## HfAuAl in F-43m, cubic
LDA results
incompressibility: 144 GPa

## TaNb2Cr2Mo in Cmmm, orthorhombic, (010) biaxial strain, ε = -1.2%
HSE results
remark: without LO-TO splitting
maximum zone-center phonon frequency (no LO-TO splitting): 290 cm⁻¹

## ZrNi4In in F-43m, cubic
PBEsol+DMFT results
maximum PM-phase persistent d-shell moment: 0.089 Bohr magnetons
largest instantaneous d-shell magnetic moment: 1.021 Bohr magnetons
quasiparticle mass enhancement factor m*/m_b: 1.424

## SiC in P4_2/mnm, tetragonal, (001) biaxial strain, ε = -0.8%
HSE results
theoretical E_g^dir: 3.700 eV
lab value: unstrained SiC (3C, F-43m): smallest direct gap = 6.0 eV (298 K)

## ordered Ge0.25Si0.75 in P-4m2, tetragonal, (001) biaxial strain, ε = -1.5%
HSE results
theoretical E_g^dir: 1.293 eV

## Ti3TaNb2Mn3Ru3 in Cmm2, orthorhombic
r2SCAN+rVV10 results
remark: doubtful: it includes the strain energy of another functional's geometry
E_form: -0.4 eV atom⁻¹

## ordered Mg0.4Zn0.6Se in R3m, rhombohedral
GGA-PBEsol results
lowest ω_opt(Γ) (< 0 if imaginary): 33.30 cm⁻¹
average high-frequency dielectric constant: 6.228
directionally averaged long-wavelength refractive index: 2.496
birefringence n_∥ − n_⊥ relative to the optic axis: -0.053

## PtAg3 in P63/mmc
PET-OMAD-S (machine-learned potential) results
Voigt–Reuss–Hill shear modulus: 47.62 GPa
Young's modulus E in the Hill approximation: 128.5 GPa
single-crystal elastic constant C11: 204.2 GPa
single-crystal elastic constant C12: 120.5 GPa
single-crystal elastic constant C13: 95.29 GPa
single-crystal elastic constant C33: 245.8 GPa

## AuPN2 in I-42d, tetragonal
GGA-PBEsol results
volume per atom: 11 A^3/atom

## Ga2Al3Se8 in C2/m
GGA-PBEsol results
incompressibility: 65 GPa

## chalcopyrite CuAlSe2, uniaxial [110] strain of +2.25%
PET-OMat-S (machine-learned potential) results
energy difference ΔE with respect to the unstrained lattice: 2.508 meV per atom
σ_uniaxial (tensile > 0): 1.585 GPa

## chalcopyrite CuInSe2 in I-42d, tetragonal
r²SCAN results
single-crystal elastic constant C44: 33.07 GPa
Poisson's ratio from the Hill-averaged bulk and shear moduli: 0.333
longitudinal wave speed c_L in a polycrystal: 4.034 km s⁻¹
polycrystalline transverse sound velocity: 2.018 km s⁻¹
θ_D from elastic constants: 231.8 K
lab value: Poisson's ratio = 0.35 (polycrystal, 295 K, from pulse-echo speeds of sound), longitudinal speed of sound = 3.77 km/s (diamond-like, literature experiment), transverse speed of sound = 2.1 km/s (diamond-like, literature experiment), Debye temperature = 221.9 K (chalcopyrite)

## Sr3Mg3N2Sb2 in Fmmm, orthorhombic
LDA results
E_form: -0.9 eV atom⁻¹

## MgCdCuInSe4 in Cm, monoclinic
HSE12s results
theoretical bandgap energy: 1.2 eV

## AgLiIn2Se4 in I-4, tetragonal
HLE16 results
directionally averaged hole effective mass (harmonic mean): 0.730 mₑ

## ordered Ir2Ge0.5Si0.5 in P4/mmm, tetragonal
MACE-MPA-0 (machine-learned potential) results
remark: without LO-TO splitting
maximum zone-center phonon frequency (no LO-TO splitting): 345 cm⁻¹